First-principles data

1. Cu$_{4}$Ca$_{2}$Si$_{3}$P (P4mm): WC density of states within about 0.4 eV of the Fermi energy 0.259 states/eV per atom
2. Ca5Y3S8 (R-3m): PBEsol density of states within about 0.4 eV of the Fermi energy 0.260 states/eV per atom
3. L10 NiPt (P4/mmm): optB88-vdW density of states within about 0.4 eV of the Fermi energy 1.529 states/eV per atom, spin polarization P close to the Fermi level -27.44 %, largest local spin magnetic moment μ$_{spin}$ 0.615 μ_B [measured: Ni0.5Pt0.5 (alloy, Fm-3m): ordered moment = 0.28 μB (for Ni, magnetic diffuse neutron scattering)]
4. Pd$_{7}$Mo (Fmmm), Cu dopant on a Pd site (next to 2 Mo and 10 Pd), 1 out of 28: r2SCAN density of states within about 0.4 eV of the Fermi energy 0.895 states/eV per atom
5. Sn$_{2}$Fe$_{4}$U (P4$_{2}$/mnm): r2SCAN (remark: doubtful) density of states within about 0.4 eV of the Fermi energy 0.807 states/eV per atom, spin polarization P close to the Fermi level -42.97 %, largest local spin magnetic moment μ$_{spin}$ 2.594 μ_B
6. La$_{8}$P$_{3}$NS$_{3}$ (R$\bar{3}$m): HISS density of states within about 0.4 eV of the Fermi energy 0.504 states/eV per atom
7. ordered Sn$_{0.125}$Ge$_{0.875}$ (R3), In dopant on a Ge site (site 1 of 3), 1 out of 28: LDA density of states within about 0.4 eV of the Fermi energy 0.228 states/eV per atom
8. Hf5N4 (R-3m), C substituting for N (site 2 of 2), 1 in 16: HSE06 density of states within about 0.4 eV of the Fermi energy 0.340 states/eV per atom
9. Ta6GaSb (Pm-3), neutral Ga vacancy, 32-atom cell: r2SCAN+SOC density of states within about 0.4 eV of the Fermi energy 0.961 states/eV per atom
10. AlB2-type manganese diboride (P6/mmm), vanadium dopant on a Mn site, 1 out of 8: r2SCAN density of states within about 0.4 eV of the Fermi energy 0.229 states/eV per atom, spin polarization P close to the Fermi level -39.59 %, total magnetic moment per cell 1.438 μ_B, largest local spin magnetic moment μ$_{spin}$ 3.098 μ_B
11. Rh$_{3}$Ir$_{3}$Sc$_{2}$B$_{4}$ (P2/m): r2SCAN density of states within about 0.4 eV of the Fermi energy 0.381 states/eV per atom
12. Zr$_{5}$Hf$_{2}$C$_{3}$N$_{4}$ (Cm): optB88-vdW density of states within about 0.4 eV of the Fermi energy 0.237 states/eV per atom
13. In$_{6}$Pd$_{6}$Ca (C2/m), neutral missing Pd atom (site 1 of 2), 26 atoms per supercell: r2SCAN density of states within about 0.4 eV of the Fermi energy 0.442 states/eV per atom
14. gamma-CuTi-type AgTi, Ni dopant on an Ag site, Ni doping level: 12.5%: HSEsol density of states within about 0.4 eV of the Fermi energy 0.345 states/eV per atom
15. Al$_{5}$W (P6$_{3}$22), Re dopant on a W site, Re doping level: 25%: r2SCAN density of states within about 0.4 eV of the Fermi energy 0.195 states/eV per atom
16. η-Fe$_{5}$Si$_{3}$, Ir dopant on a Si site, 1 out of 12: vdW-DF-cx (remark: doubtful: the cells may differ in a second way, such as a distortion that only some of them made, so their differences needn't come from the stated change) density of states within about 0.4 eV of the Fermi energy 0.878 states/eV per atom, spin polarization P close to the Fermi level -40.50 %, total magnetic moment per cell 35.62 μ_B, largest local spin magnetic moment μ$_{spin}$ 2.580 μ_B